DFT results

ScGa$_{3}$O$_{6}$ (R3), at the lattice parameters of Ga$_{3}$AlO$_{6}$; PW91; electron effective mass m* 0.34 m_e
zinc silicon nitride (R3m); PBEsol; calculated minimum direct band gap 0.684 eV
RuTl$_{3}$F$_{6}$ (Fm$\bar{3}$m); SevenNet-l3i5 (machine-learned potential); elastic constant C$_{11}$ 68.96 GPa; elastic constant C$_{12}$ 8.02 GPa; elastic constant C$_{44}$ -22.36 GPa
Zr$_{2}$LiS$_{4}$ (C2/m), under biaxial strain of -3.6% in the (100) plane, other dimensions fixed; r2SCAN; density of states N(E) averaged over approximately E$_{F}$ ± 0.2 eV 0.281 states/eV per atom; elastic strain energy 31.62 meV/atom; direction-averaged in-plane stress σ$_{ip}$ (positive for tension) -7.341 GPa
Sr2HfRuO6 (P4/mmm); SevenNet-0 (machine-learned potential); elastic constant C$_{44}$ 59.15 GPa; Poisson's ratio ν$_{H}$ in the Hill approximation 0.305; longitudinal sound velocity v$_{l}$ (polycrystalline) 6.075 km s⁻¹; isotropic aggregate V$_{S}$ 3.219 km s⁻¹; elastic Debye temperature θ$_{D}$ 450.6 K
ordered GeS$_{0.25}$Se$_{0.75}$ (Pm), +0.5% uniaxial deformation along [001]; rev-vdW-DF2 (remark: doubtful); harmonic mean of the directional hole effective masses 0.466 m_e
CuNi (P$\bar{6}$m2); PBEsol; density 9.434 g/cm^3; mean NN distance 2.463 Å; lattice parameter along the a axis 2.463 Å; lattice parameter c 4.094 Å; average distance from the Ni site to its 12 nearest neighbors 2.478 Å
TaNb3O8 (Pmmm); TPSS; density of states N(E) averaged over approximately E$_{F}$ ± 0.4 eV 0.453 states/eV per atom
WHf$_{4}$Si$_{5}$ (R$\bar{3}$m); PBEsol; heat of formation -0.39 eV per atom
ordered In$_{0.5}$Ga$_{0.5}$AlO$_{3}$ (Cm), -3% uniaxial deformation along [100]; PBE; atomic volume 10.8 Å³/atom
NbTi$_{3}$Hf$_{2}$N$_{6}$ (Cm); PBEsol; density 9.135 g/cm^3; mean NN distance 2.127 Å; lattice parameter along the a axis 13.44 Å; unit-cell parameter b 3.068 Å; lattice parameter c 6.144 Å; lattice angle β of the conventional cell 103.5 deg
ordered Ta$_{0.5}$Nb$_{1.5}$CN (C2/m), biaxial ε$_{∥}$ = +1.5%, (100) plane; AM05; density of states N(E) averaged over approximately E$_{F}$ ± 0.2 eV 0.348 states/eV per atom; elastic strain energy 8.255 meV/atom; direction-averaged in-plane stress σ$_{ip}$ (positive for tension) 7.939 GPa
V$_{3}$NbC$_{4}$ (Pm$\bar{3}$m); PBE; D(E$_{F}$) 0.567 states/eV per atom; Hill-averaged shear modulus G$_{H}$ 210.0 GPa; Young's modulus E in the Hill approximation 510.3 GPa; elastic constant C$_{11}$ 641.3 GPa; elastic constant C$_{12}$ 126.9 GPa; elastic constant C$_{44}$ 183.3 GPa
SnMn$_{3}$ (P6$_{3}$/mmc), ferromagnetic configuration; RPBE; largest on-site spin moment 1.650 μ_B; vs measured: SnMn3 (P63/mmc): ordered moment = 3 μB (for Mn, by neutron diffraction)
ordered Zr$_{0.5}$Ti$_{0.5}$O$_{2}$ (P$\bar{4}$m2); GW (G0W0 from PBEsol); calculated minimum direct band gap 4.093 eV; vs measured: Zr0.5Ti0.5O2 (alloy, Pbcn): band gap = 3.65 eV (diffuse reflectance at room temperature)
AlBAs2, sheet; PBE0@PBE; electron affinity χ 2.94 eV